Ba2NbPbO6 (space group P4/mmm) by MACE-MPA-0 (machine-learned potential) => Voigt–Reuss–Hill shear modulus 55.64 GPa, VRH Young's modulus 142.8 GPa, c11 220.8 GPa, c12 63.89 GPa, c13 58.65 GPa, c33 186.8 GPa
orthorhombic chromium niobate (CrNbO4) (space group Cmcm) by PET-OMat-S+D3(BJ) (machine-learned potential) (remark: not the ground state) => Voigt–Reuss–Hill shear modulus 56.33 GPa, VRH Young's modulus 139.4 GPa, Poisson's ratio (Hill) 0.237, longitudinal wave speed c_L in a polycrystal 6.036 km/s, polycrystalline shear wave velocity 3.543 km/s, Debye temperature from elastic wave velocities 498.8 K [lab value: CrNbO4 (alloy, P42/mnm): shear modulus 100 GPa, Young's modulus 253 GPa]
orthorhombic Co1 Fe1 Pd1 (space group Imm2) by PET-OMat-S (machine-learned potential) => Voigt–Reuss–Hill shear modulus 106.9 GPa, VRH Young's modulus 238.7 GPa, Poisson's ratio (Hill) 0.116, longitudinal wave speed c_L in a polycrystal 4.905 km/s, polycrystalline shear wave velocity 3.234 km/s, Debye temperature from elastic wave velocities 460.7 K
vacancy-ordered double perovskite cesium hafnium iodide by GGA-PBE => Voigt–Reuss–Hill shear modulus 3.63 GPa, VRH Young's modulus 9.26 GPa, c11 10.38 GPa, c12 5.10 GPa, c44 4.50 GPa
cubic Al2 Ni1 W1 (space group Fm-3m) by MACE-MPA-0 (machine-learned potential) => Voigt–Reuss–Hill shear modulus 41.07 GPa, VRH Young's modulus 114.7 GPa, c11 215.8 GPa, c12 169.9 GPa, c44 60.56 GPa, Poisson's ratio (Hill) 0.397
trigonal Cd2 Hg1 S2 Se1 (space group P3m1) by Stillinger-Weber (force field) => Voigt–Reuss–Hill shear modulus 31.94 GPa, VRH Young's modulus 81.53 GPa, c11 106.5 GPa, c12 39.37 GPa, c13 36.14 GPa, c33 109.9 GPa
trigonal Al1 As2 Ga1 (space group P3m1) by GGA-PBEsol => Voigt–Reuss–Hill shear modulus 40.03 GPa, VRH Young's modulus 101.2 GPa, c11 130.4 GPa, c12 48.06 GPa, c13 33.66 GPa
Ir4SiPd (space group P-6m2) by PET-OMat-S (machine-learned potential) => Voigt–Reuss–Hill shear modulus 34.25 GPa, VRH Young's modulus 98.58 GPa, c11 344.9 GPa, c12 334.8 GPa, c13 151.9 GPa, c33 472.2 GPa
cubic In1 Li3 (space group Pm-3m) by SevenNet-0 (machine-learned potential) => Voigt–Reuss–Hill shear modulus 8.24 GPa, VRH Young's modulus 22.16 GPa, c11 26.94 GPa, c12 22.26 GPa, c44 17.76 GPa, Poisson's ratio (Hill) 0.345
trigonal Al2 N1 P1 (space group P3m1) by PET-MAD-S 1.6 (machine-learned potential) => Voigt–Reuss–Hill shear modulus 66.68 GPa, VRH Young's modulus 169.3 GPa, c11 200.2 GPa, c12 70.48 GPa, c13 74.43 GPa, c33 272.7 GPa
Ag3Cu4Al3 (space group P3m1) by EAM (force field) => Voigt–Reuss–Hill shear modulus 31.19 GPa, VRH Young's modulus 85.55 GPa, c11 163.6 GPa, c12 102.7 GPa, c13 77.81 GPa, c33 158.7 GPa
orthorhombic Fe1 Ni8 Pt7 (space group Fmmm) by MACE-MPA-0 (machine-learned potential) => Voigt–Reuss–Hill shear modulus 86.33 GPa, VRH Young's modulus 229.3 GPa, Poisson's ratio (Hill) 0.328, longitudinal wave speed c_L in a polycrystal 4.766 km/s, polycrystalline shear wave velocity 2.411 km/s, Debye temperature from elastic wave velocities 340.4 K